First-principles data

With MACE-MPA-0 (machine-learned potential), we obtain for Ta2TiC2Si in I4mm (remark: without LO-TO splitting) a maximum zone-center phonon frequency (no LO-TO splitting) of 535 cm^-1.
With GGA-PBEsol, we obtain for cubic HgSn2 in Fm-3m (remark: without LO-TO splitting) a maximum zone-center phonon frequency (no LO-TO splitting) of 92 cm^-1.
With MACE-MPA-0 (machine-learned potential), we obtain for orthorhombic ScAlO3 in Imma (remark: without LO-TO splitting) a maximum zone-center phonon frequency (no LO-TO splitting) of 728 cm^-1.
With r²SCAN, we obtain for 2H-CuAlO2 in P63/mmc (-3.6% biaxial strain in the (0001) plane) (remark: without LO-TO splitting) a maximum zone-center phonon frequency (no LO-TO splitting) of 910 cm^-1. As measured, unstrained CuAlO2 (rhombohedral delafossite, R-3m) has a highest zone-centre phonon of 767.2 cm⁻¹ (Raman spectroscopy).